First-principles data

Calculations on orthorhombic YScO₃ (Pnma) with DD-PBE0 yield a calculated minimum direct band gap of 6.618 eV and an optical transition energy (median) of 10.60 eV.
Calculations on trigonal BaHfSb₂O₈ (P3̄m1) with HSE06 yield a calculated minimum direct band gap of 4.321 eV.
Calculations on trigonal Zr₃S₂Se₂Te₂ (P3̄m1) (biaxial ε∥ = +2%, (0001) plane) with HSEsol yield a calculated minimum direct band gap of 0.820 eV.
In experiments on WSSe (alloy, P63/mmc), the optical gap is 1.77 eV (1 layer, micro-photoluminescence peak). Calculations on monoclinic WSSe (Pm) with r²SCAN+rVV10 yield a calculated minimum direct band gap of 1.361 eV.
Calculations on Al4NP2As (P3m1) with r²SCAN yield a calculated minimum direct band gap of 0.181 eV.
As measured, unstrained CaAl2S4 (Fddd) has a band gap of 4.63 eV (single crystal, 300 K, optical energy gap). With PBEsol, we obtain for tetragonal CaAl₂S₄ (I422) (uniaxially strained by +1.6% along [100], zero transverse strain) a calculated minimum direct band gap of 3.568 eV.
Calculations on tetragonal PbZrN₂ (I4̄2d) (constrained to the BaZrN₂ lattice) with LDA yield a calculated minimum direct band gap of 0.865 eV.
With B3PW91, we obtain for Al2SnI6 (R3) a calculated minimum direct band gap of 3.362 eV.
With WC, we obtain for Ba2ZnF6 (I4/mmm) a calculated minimum direct band gap of 5.813 eV.
Calculations on Hf4ZrS10 (C2/m) (+3% shear strain between [010] and [001]) with evGW0@r²SCAN yield a calculated minimum direct band gap of 2.057 eV.
Calculations on Mg2LaTaO6 (R-3) (at 7.5 GPa) with DD-RSH-CAM yield a calculated minimum direct band gap of 7.187 eV and an optical transition energy (median) of 11.98 eV.
Calculations on orthorhombic C₈O₄Se₂ (Pnnm) with revM11 yield a calculated minimum direct band gap of 7.167 eV.
Calculations on orthorhombic La₄GeZrO₁₀ (Amm2) (constrained to the La₄HfZrO₁₀ lattice) with rSCAN yield a calculated minimum direct band gap of 3.510 eV.
Calculations on triclinic C₃₄H₂₆ (P1̄) with DD-RSH-CAM yield a calculated minimum direct band gap of 3.525 eV.
Calculations on orthorhombic NaHCl₂ (Pnnm) (under uniaxial strain of +4.5% in the [010] direction) with HSE06 yield a calculated minimum direct band gap of 6.801 eV, a harmonic average of the effective mass of holes over crystal directions of 1.465 m0, an E_strained − E_unstrained of 2.446 meV atom⁻¹ and a uniaxial normal stress (compression negative) of 0.823 GPa.
With r²SCAN0, we obtain for Zr2TiS3Se3 (R3) (+1% uniaxial strain along [11-20]) a calculated minimum direct band gap of 2.355 eV.